r²SCAN gives HfTiRh₂ (P4/mmm, no. 123) a NN Ti–Rh separation of 2.64 Å and a NN Hf–Rh separation of 2.88 Å. r2SCAN+rVV10 shifted to the HSE06 gap gives Rb₄LaCe₃S₈ (R3̄m, no. 166) a real part of the refractive index at 589 nm with the electric field perpendicular to c of 2.08 and a RI at 589 nm (along c) of 1.97. r²SCAN predicts that HfZrMnRu (P4mm) has a real part of the dielectric function at 633 nm of 2.4 and an imaginary permittivity ε″ at 633 nm of 19. HSE predicts that FeAsSe (P21) has a calculated min. direct gap of 1.72 eV and a calculated SOC-corrected band gap of 1.63 eV. In experiments on FeAsSe (P21/c), the band gap is 0.6 eV (Arrhenius slope of resistivity). In experiments on FeAsSe (arsenopyrite type, P21/c), the band gap is 0.6 eV (ceramic, thermal gap, from resistivity at 600-900 K, resistivity vs temperature). HSE gives BaCu₂Ge₂O₇ (Pnma, no. 62) a max abs(m) in Cu atomic spheres of 0.72 Bohr magnetons. r2SCAN+U gives BaMnGaF₇ (C2/c, no. 15) an electric field gradient V_zz at Ba of 4.02 ×10²¹ V/m², a (V_xx − V_yy)/V_zz at the Ba site of 0.34, an absolute value of the nuclear quadrupole coupling constant of barium of 23.0 MHz, a highest nuclear quadrupole resonance frequency of barium of 11.7 MHz, an electric field gradient V_zz at Ga of -2.36 ×10²¹ V/m² and a (V_xx − V_yy)/V_zz at the Ga site of 0.50. r²SCAN gives Ta₃V₂W₄ (P3̄m1, no. 164) a Ta 5d PDOS at E_F (states/eV/Ta atom) of 0.71, a V 3d PDOS at E_F (states/eV/V atom) of 0.97 and a W 5d PDOS at E_F (states/eV/W atom) of 0.66. r2SCAN+rVV10 predicts that Pb9TiO11 (P4) has a hole effective mass in the ab plane of 2.2 m_e and a hole mass parallel to the c-axis of 2.3 m_e.